DFT results

- AlNi [C2/m, No. 12], +3% biaxial strain parallel to (001): r²SCAN mean atomic volume 13.1 Å^3/atom [expt.: unstrained AlNi (Pm-3m): volume = 11.96 Å³/atom (diffraction)]
- NaCl-type tin selenide, pressurized to 2 GPa: r²SCAN mean atomic volume 26.3 Å^3/atom [expt.: SnSe (Fm-3m) at ambient pressure: volume = 27.27 Å³/atom (diffraction)]
- Ca3Zn2As4 [C2/m, No. 12]: LDA mean atomic volume 20.7 Å^3/atom
- Ti2Mo2AgCu5 [P4mm, No. 99]: PET-OMat-S (machine-learned potential) mean atomic volume 14.3 Å^3/atom
- TiSnPtSe6 [P312], at 8 GPa: rev-vdW-DF2 mean atomic volume 20.4 Å^3/atom
- La2Ni4CuSi3 [P-4m2, No. 115], -1.5% biaxial strain parallel to (110): r²SCAN mean atomic volume 15.9 Å^3/atom
- VF3Cl [Pm-3m, No. 221]: LDA (remark: doubtful) mean atomic volume 11.6 Å^3/atom
- NaLi2AcSb2 [P-3m1, No. 164]: r²SCAN mean atomic volume 26.0 Å^3/atom
- D019 Ni3In: HSE (remark: doubtful) mean atomic volume 13.1 Å^3/atom
- VTaS4 [P2/c, No. 13]: HISS mean atomic volume 18.6 Å^3/atom
- LuPt2Al2 [P4/nmm, No. 129], -1% strain applied along the [110] axis: GGA-PBEsol mean atomic volume 17.5 Å^3/atom
- 2H-barium nickelate, -1% biaxial strain parallel to (11-20): PET-OMAD-S+D3(BJ) (machine-learned potential) mean atomic volume 12.4 Å^3/atom [expt.: unstrained BaNiO3 (P63/mmc): volume = 13.20 Å³/atom (diffraction)]
- Hf4BN3 [Pm-3m, No. 221]: GGA-PBEsol mean atomic volume 11.8 Å^3/atom
- Ta3Os [Pm-3n, No. 223], +1.5% strain applied along the [110] axis: r²SCAN mean atomic volume 17.1 Å^3/atom
- In3AlO6 [Cmc2_1, No. 36]: r²SCAN mean atomic volume 12.0 Å^3/atom
- CrHfF6 [I4/mmm, No. 139]: SevenNet-0 (machine-learned potential) mean atomic volume 17.8 Å^3/atom
- MnNi5Ga6 [Immm], -2% biaxial strain in the (001) plane: r²SCAN (remark: not the ground state; doubtful: it relaxed to a cell whose proportions differ from the given one's by over 8%) mean atomic volume 12.1 Å^3/atom
- Ag2O3 (silver(III) oxide) [Fdd2, No. 43], +1% biaxial strain parallel to (100): r²SCAN mean atomic volume 12.6 Å^3/atom [expt.: unstrained Ag2O3 (Fdd2): volume = 12.36 Å³/atom (diffraction)]
- Mn3Fe3PdNi [Cmcm, No. 63]: GGA-PBEsol mean atomic volume 11.9 Å^3/atom
- Ir3Se2Te4 [C2/m], +0.75% uniaxial strain along [100]: GGA-PBEsol mean atomic volume 22.1 Å^3/atom
- RuPtRhAl [F-43m]: GGA-PBEsol mean atomic volume 14.1 Å^3/atom
- Zr3Pd4In2 [P-3m1, No. 164]: HSE mean atomic volume 18.3 Å^3/atom
- BBr3 [P63/m], at 8 GPa: LDA mean atomic volume 20.3 Å^3/atom
- Pt5PdCo6 [Immm, No. 71], +1.6% biaxial strain parallel to (001): EAM (force field) mean atomic volume 13.0 Å^3/atom
- TiSi3O8 [P2/m], +1.5% biaxial strain in the (001) plane: GGA-PBEsol mean atomic volume 8.6 Å^3/atom
- 2H-NbS2 [P63/mmc], +0.75% uniaxial strain along [1-100]: LDA mean atomic volume 17.6 Å^3/atom
- Sc4IrAg2Zn [R-3m, No. 166], pressurized to 12 GPa: GGA-PBEsol mean atomic volume 16.6 Å^3/atom
- In7P2AsSb4 [R3m, No. 160]: r²SCAN mean atomic volume 31.5 Å^3/atom
- Zn4GeTeSe4 [I4/m, No. 87]: GGA-PBEsol mean atomic volume 19.7 Å^3/atom
- LuNiGa5 [P4/mmm]: GGA-PBEsol mean atomic volume 16.3 Å^3/atom
- FePdS2 [P-6m2, No. 187], pressurized to 16 GPa: GGA-PBEsol mean atomic volume 13.2 Å^3/atom
- VTaCoSi2 [I-4m2, No. 119]: GGA-PBEsol mean atomic volume 14.5 Å^3/atom